Computed values

Y<sub>3</sub>AgZn<sub>2</sub> in P4/mmm by HSE06 => volume 23.5 Å³ per atom
monoclinic AlNbO<sub>4</sub> by HISS => calculated smallest direct gap 6.177 eV
bixbyite In2O3 in Ia-3, +2.4% biaxial strain in the (001) plane by r²SCAN+D4 => mean electronic relative permittivity 4.425, long-wavelength refractive index (mean over directions) 2.103 [observed: unstrained In2O3 (Ia-3): electronic permittivity 4.08 (single crystal), refractive index 1.95 (at 1250 nm)]
tetragonal PdO in P42/mmc by HSE06 => calculated band gap 0.96 eV [observed: band gap 1.0 eV]
VTa3Nb2C3 in P3m1 by PET-OMat-S (machine-learned potential) (remark: without LO-TO splitting) => highest zone-center phonon frequency 634 cm⁻¹
MnCo<sub>2</sub>Al<sub>3</sub> in P4/mmm by SOGGA => formation energy -0.49 eV per atom
Ti<sub>2</sub>Al<sub>2</sub>CN in Imm2 by MACE-MPA-0 (machine-learned potential) (remark: without LO-TO splitting) => highest zone-center phonon frequency 743 cm⁻¹
Hf<sub>2</sub>TiO<sub>6</sub> in C2/m by LDA+U => volume 13.2 Å³ per atom
Sn4GeS4Se6 in P3m1 by HSE06+D3(BJ) => calculated smallest direct gap 1.158 eV
InVSe<sub>2</sub> in P-6m2, applied [0001]–[1-100] shear of +0.75% by HSE06 => calculated band gap 0.00 eV
HfTiMoCo in P4mm by WC => net magnetic moment 0.07 μB per atom
PdSi in Pm-3m by LDA => volume 13.6 Å³ per atom [observed: PdSi (Pnma): volume 14.65 Å³/atom (diffraction)]
LaMgAg<sub>2</sub>In<sub>2</sub> in P-3m1 by r2SCAN => volume 23.9 Å³ per atom
Pb<sub>5</sub>SnS<sub>5</sub>Se in P3m1, biaxially strained by +3.6% in the (0001) plane by r2SCAN (remark: without LO-TO splitting) => highest zone-center phonon frequency 222 cm⁻¹
FeNiAs in P-62m by LDA (remark: not the ground state) => density of states within about 0.4 eV of the Fermi level 0.943 states/eV per atom, spin polarisation near the Fermi level -42.40 %, largest spin moment on one atom 2.494 μB
Ti<sub>2</sub>TaAl in Fm-3m by PBEsol => elastic constant C44 81.21 GPa, Drude plasma energy (mean over directions) 4.233 eV, resistivity times mean free path, ρλ (mean over directions) 9.492 10⁻¹⁶ Ω m², Poisson's ratio (Hill average) 0.327, longitudinal speed of sound in a polycrystal 5.332 km/s, transverse speed of sound in a polycrystal 2.701 km/s